ordered Ge0.5Sn2.5N4 in Pm, no. 6, +3% shear, axes [001] and [010] | GGA-PBE | mean NN distance 1.996 Å | min. Ge–1NN distance 1.861 Å | longest center-to-vertex distance in the Ge coordination polyhedron 1.973 Å
indium mononitride (InN), +3% biaxial strain parallel to (0001), zero out-of-plane strain | PBE+D3 (remark: without LO-TO splitting) | highest Γ-point phonon frequency 505 cm⁻¹ [expt.: InN (F-43m): highest zone-centre phonon = 457 cm⁻¹ (film, Raman scattering)]